How well do first-principles methods describe paraelectric Sn2P2Se6 (P21/c)?

Density
- calculated, HSE06+D3: 5.37 g/cm³
- expt.: 5.056 g/cm³ (single crystal, calculated from X-ray cell)

Band gap
- calculated, HSE06+D3: 1.51 eV
- expt.: 1.73 eV (single crystal)

Volume
- calculated, HSE06+D3: 23.93 Å³/atom
- expt.: 25.25 Å³/atom (diffraction)